DFT results

We ran PBE on a Bi atom occupying a Si lattice site (site 1 of 2) in HfZrSi2O8 (I-4m2, No. 119) (sublattice concentration 1/6) and found that its calculated largest spacing between adjacent energy levels near the Fermi level is 2.682 eV and its calculated E_gap (HOMO-LUMO) is 0.541 eV. When neutral Sb on the Bi site in Al3GaSb3Bi (Pmm2, No. 25) (cell size N_atoms = 32) is calculated with r²SCAN+D4, the calculated largest spacing between adjacent energy levels near the Fermi level is 0.803 eV and the calculated E_gap (HOMO-LUMO) is 0.803 eV. When a Sb atom occupying a Ge lattice site in rutile germanium oxide (sublattice concentration 1/8) is calculated with revTPSS, the calculated largest spacing between adjacent energy levels near the Fermi level is 0.957 eV and the calculated E_gap (HOMO-LUMO) is 0.000 eV. As measured, undoped GeO2 (rutile, P42/mnm) has a band gap of 4.68 eV (10 K, optical absorption). When a Ga atom occupying a Si lattice site in SiGe2N4 (P21/m, No. 11) (sublattice concentration 1/4) is calculated with PBE (remark: doubtful: the moment doesn't fit the electron count, so bands are partly filled on this k-mesh), the calculated largest spacing between adjacent energy levels near the Fermi level is 2.353 eV and the calculated E_gap (HOMO-LUMO) is 0.000 eV. When Sb substituting for Sn (site 2 of 2) in SnSiO4 (P2) (1 in 6) is calculated with PBE, the calculated largest spacing between adjacent energy levels near the Fermi level is 1.596 eV and the calculated E_gap (HOMO-LUMO) is 0.000 eV. We ran PBE+D3(BJ) on a Cd atom occupying a Ga lattice site (site 4 of 4) in Ga2TeSe (P3m1, No. 156) (sublattice concentration 1/16) and found that its calculated largest spacing between adjacent energy levels near the Fermi level is 0.203 eV and its calculated E_gap (HOMO-LUMO) is 0.000 eV. As measured, GaTe0.5Se0.5 (alloy, monoclinic, C2/m) has a band gap of 1.8 eV (nanostructure, photoluminescence). When a neutral O vacancy (site 3 of 4) in ZrSi3O8 (P3, No. 143) (cell size N_atoms = 36) is calculated with PBE+rVV10L, the calculated largest spacing between adjacent energy levels near the Fermi level is 4.626 eV and the calculated E_gap (HOMO-LUMO) is 4.626 eV. When In2BAlN4 (I-4, No. 82) is calculated with HSE06+D3(BJ), the calculated largest spacing between adjacent energy levels near the Fermi level is 2.605 eV and the calculated E_gap (HOMO-LUMO) is 2.605 eV.